At the MACE-MPA-0 (machine-learned potential) level, Pb3Cd2S4Se (R3m) shows a ΔE_f of -0.52 eV/atom. At the optB88-vdW level, NbH₅ (I4/m) (remark: doubtful: it includes the strain energy of another functional's geometry) shows a ΔE_f of 0.58 eV/atom. According to DFT (PBE), YMn₂Ge₂C (P4/mmm) (alternating spin-up and spin-down (110) planes) has a V/N of 14.1 Å³ per atom. According to DFT (PBEsol), Fe₂Pd (I4/mmm) (using the Fe₂Ni cell parameters) has a mean nearest-neighbour distance of 2.351 Å and an average of the 12 shortest interatomic distances from the Pd site of 2.560 Å. According to SevenNet-0+D3(BJ) (machine-learned potential), tantalum arsenide (I4₁md) (biaxially strained by -1.5% in the (001) plane) has a V/N of 16.9 Å³ per atom. At the r2SCANh level, ordered Hf₀.₅Zr₀.₅SSe (P3m1) (biaxially strained by +1.2% in the (0001) plane) shows a theoretical band gap of 1.30 eV. At the DFT-LDA level, lithium fluoride (remark: doubtful) shows a harmonic average of the effective mass of holes over crystal directions of 2.258 m_0. At the DFT (PBE) level, magnesium metasilicate (C2/m) (remark: without LO-TO splitting) shows a highest optical phonon frequency at Γ of 1006 1/cm. As measured, MgSiO3 (R-3) has a highest zone-centre phonon of 802 cm⁻¹ (powder, 293 K, Raman spectroscopy). According to EAM (force field), TaWCu₆ (P-6m2) has a V/N of 12.5 Å³ per atom. At the PBE0@PBE level, ordered In₀.₅Al₀.₅Sb (R3m) shows a theoretical minimum vertical band gap of 1.401 eV. At the DFT (PBE) level, CsCl-type rubidium bromide shows a V/N of 37.2 Å³ per atom. Experiment gives RbBr (Fm-3m) a volume of 40.65 Å³/atom (diffraction). According to DFT (PBEsol), Na₄RuIrO₆ (C2) (6 GPa) has a V/N of 10.6 Å³ per atom.